| Formula | Space group | System | Theory | Cell volume per atom [A^3/atom] | lab value |
|---|---|---|---|---|---|
| rhombohedral ordered Ti0.5Zr0.5O2 | R-3m | - | DFT-PBEsol | 9.9 | - |
| hexagonal ordered Ta0.25Nb0.75N | P-6m2 | - | DFT-PBEsol | 10.4 | - |
| rock-salt TiN | Fm-3m | +1% biaxial strain in the (110) plane | PET-OMAD-S (machine-learned potential) | 9.4 | unstrained TiN (Fm-3m): volume = 9.49 Å³/atom (diffraction) |
| tetragonal YIn2AlN4 | I-4m2 | - | DFT-r2SCAN | 12.3 | - |
| orthorhombic Ba3TaTi2O9 | Cmmm | under uniaxial strain of -1% in the [001] direction | SevenNet-l3i5 (machine-learned potential) | 13.5 | - |
| tetragonal ordered Ga0.5Al0.5P | P-4m2 | P = 3 GPa | DFT-PBEsol | 19.6 | - |
| monoclinic InGa5N6 | Cm | under uniaxial strain of +1% in the [001] direction | DFT-PBEsol | 12.1 | - |
| monoclinic ordered Mg0.375Cd0.125Zn0.5O | Pm | under uniaxial strain of -2% in the [001] direction | SevenNet-l3i5 (machine-learned potential) | 12.8 | - |
| rutile vanadium dioxide | - | - | DFT-PBE | 10.0 | volume = 9.77 Å³/atom (diffraction) |
| rhombohedral ordered Sn0.25Si0.75 | R3m | - | DFT-PBEsol | 23.3 | - |
| ScCuOTe | Pmm2 | +3% biaxial strain in the (001) plane | SevenNet-l3i5 (machine-learned potential) | 19.5 | - |
| C14 Laves phase TiFe2 | P63/mmc | +1% isotropic strain within the (11-20) plane | EAM (force field) | 13.4 | unstrained TiFe2 (P63/mmc): volume = 13.00 Å³/atom (diffraction) |